Simulation summary

GaAlPBi (Pmm2) | PBE | atomic volume 26 Å³ per atom
trigonal InAl$_{5}$N$_{6}$ (P3m1), biaxially strained by -2.4% in the (0001) plane | HSE06@PBE | theoretical E$_{g}$ 2.5 eV
Sr2RuSnO6 (I4/m) | SCAN | mean density of states in a window of roughly ±0.2 eV centred on E$_{F}$ 0.925 states/eV per atom | maximum local spin moment 0.000 μB
Na2CrSiO5 (Pmmn) | PBE+U | atomic volume 12 Å³ per atom
orthorhombic Cd$_{3}$ZnTe$_{4}$ (Cmmm) | WC | mean density of states in a window of roughly ±0.2 eV centred on E$_{F}$ 0.270 states/eV per atom
monoclinic PdIr$_{3}$GeSi$_{3}$ (Pm), fixed PdNi$_{3}$GeSi$_{3}$ cell | PBEsol | mean nearest-neighbour distance 2.346 Å | avg. NN distance at the Ir site (10 neighbors) 2.537 Å
face-centered cubic Ir | PBE | compression modulus 351 GPa [observed: bulk modulus = 370 GPa (fcc)]
NbSe$_{2}$, 2D slab | PBE | mean density of states in a window of roughly ±0.2 eV centred on E$_{F}$ 0.906 states/eV per atom | mean in-plane stiffness (2D Young's modulus) 77.92 N/m
cubic ZnAl (Pm$\bar{3}$m) | PET-OMat-S (machine-learned potential) (remark: doubtful: the cell is unstable against strain in DFT) | elastic constant C$_{11}$ 35.70 GPa | elastic constant C$_{12}$ 71.04 GPa | elastic constant C$_{44}$ 14.78 GPa
cubic WO$_{3}$ (Pm$\bar{3}$m) | WC | atomic volume 14 Å³ per atom [observed: WO3 (P21/c): volume = 13.24 Å³/atom (diffraction)]
tetragonal LuYSc$_{2}$O$_{6}$ (P4/mmm) | PBE | ΔH$_{f}$ -3.0 eV atom⁻¹
orthorhombic KSrVO$_{4}$ (Pnma), biaxially strained by +3% in the (100) plane | rSCAN (remark: doubtful) | directionally averaged hole effective mass (harmonic mean) 2.763 m0